Formula	Symmetry	Case	observed	Method	Remark	Top optical phonon [cm-1]
TiVC	P3m1	-	-	PET-OMat-S (machine-learned potential)	without LO-TO splitting	626
YScAlN₃	P3m1	-	-	GGA-PBE	without LO-TO splitting	647
ordered HgSe₀.₅Te₀.₅	P3m1	uniaxial strain ε = +2% along [112̄0]	-	SevenNet-0 (machine-learned potential)	without LO-TO splitting	143
SnSe	-	2D form	-	PET-OMat-S (machine-learned potential)	without LO-TO splitting	194
NiAgIn	P3m1	-	-	SevenNet-l3i5 (machine-learned potential)	without LO-TO splitting	251
Mg₂Cd₂Zn₃O₇	R3m	-	-	SevenNet-0 (machine-learned potential)	without LO-TO splitting	575
ordered W₀.₅Mo₀.₅O₂	P3̄m1	-	-	PET-MAD-S 1.6+D3(BJ) (machine-learned potential)	without LO-TO splitting	792
VCoGe	P63/mmc	-	-	MACE-MPA-0 (machine-learned potential)	without LO-TO splitting	228
ordered Ga₀.₅Al₀.₅P	P3m1	-	-	PBE+D3(BJ)	without LO-TO splitting	448
1T-TiTe₂	-	-	-	vdW-DF-cx	without LO-TO splitting	256
2H-CuInO₂	-	-	CuInO2 (3-layer polytype, R-3m): highest zone-centre phonon 678 cm⁻¹ (powder, Raman)	GGA-PBEsol	without LO-TO splitting	710
ordered InP₀.₅As₀.₂₅Sb₀.₂₅	Amm2	-	-	r²SCAN	without LO-TO splitting	300
ordered Sn₀.₂₅Si₀.₂₅Ge₀.₅	P3m1	uniaxial strain ε = +2.4% along [112̄0]	-	GFN1-xTB (tight binding)	without LO-TO splitting	375
h-BN	P63/mmc	+1.12% shear strain between [1-100] and [11-20]	unstrained BN (hexagonal layered (h-BN), P63/mmc): highest zone-centre phonon 1365 cm⁻¹ (powder, Raman spectroscopy)	GFN1-xTB (tight binding)	without LO-TO splitting	1262
In₂AlP₂As	Imm2	uniaxial strain ∥ [010]: -3%, transverse dimensions constant	-	GGA-PBEsol	without LO-TO splitting	440
hcp Re	-	-	-	GGA-PBEsol	without LO-TO splitting	116
tetragonal SrC2	I4/mmm	+3% uniaxial strain along [110], other dimensions held	unstrained SrC2 (I4/mmm): highest zone-centre phonon 1847 cm⁻¹ (powder, Raman)	GGA-PBEsol	without LO-TO splitting	1838
TaNbV2O10	Amm2	-	-	SevenNet-l3i5+D3(BJ) (machine-learned potential)	without LO-TO splitting	955
VSi	Cmmm	-	-	GGA-PBE	without LO-TO splitting	418
PbBrI	-	2D form	-	GGA-PBEsol	without LO-TO splitting	133
PbSiGe2	P-4m2	-	-	MACE-MPA-0 (machine-learned potential)	without LO-TO splitting	291
ordered Mg₀.₅Zn₀.₅Se	R3m	uniaxial strain ε = +3% along [0001]	-	GGA-PBEsol	without LO-TO splitting	284
Mg₂HfSnO₆	R3	-	-	SevenNet-0 (machine-learned potential)	without LO-TO splitting	682
Ga3AlAs4	I-42m	+1% uniaxial strain along [100]	-	GGA-PBEsol	without LO-TO splitting	353
ordered Hf₀.₇₅Zr₀.₂₅Se₂	P4̄m2	-	-	MACE-MPA-0 (machine-learned potential)	without LO-TO splitting	212
ordered In₀.₅Ga₀.₅P₀.₅As₀.₅	R3m	(0001) biaxial strain, ε = +2.4%	-	PET-MAD-S 1.6 (machine-learned potential)	without LO-TO splitting	316
beta-tin Ge	-	-	Ge (diamond cubic, Fd-3m): highest zone-centre phonon 300.5 cm⁻¹ (300 K, micro-Raman spectroscopy)	GFN1-xTB (tight binding)	without LO-TO splitting	76
Al₃PAsSb	P3m1	uniaxial strain ∥ [112̄0]: +2%, transverse dimensions constant	-	PET-OMAD-S+D3(BJ) (machine-learned potential)	without LO-TO splitting	423
Zr₂CN	P4/mmm	uniaxial strain ∥ [001]: +3%, transverse dimensions constant	-	GGA-PBE	without LO-TO splitting	499
rock-salt PbTe	-	uniaxial strain ∥ [001]: +1.5%, transverse dimensions constant	unstrained PbTe (rocksalt, Fm-3m): highest zone-centre phonon 25.81 cm⁻¹ (single crystal, 100 K, inelastic neutron scattering)	GGA-PBE	without LO-TO splitting	26
Ta₅C₆	P6₃/mcm	-	-	PET-OMAD-S (machine-learned potential)	without LO-TO splitting	750
ordered Ba₀.₅Sr₀.₅NbO₃	Fm3̄m	-	-	SevenNet-l3i5 (machine-learned potential)	without LO-TO splitting	648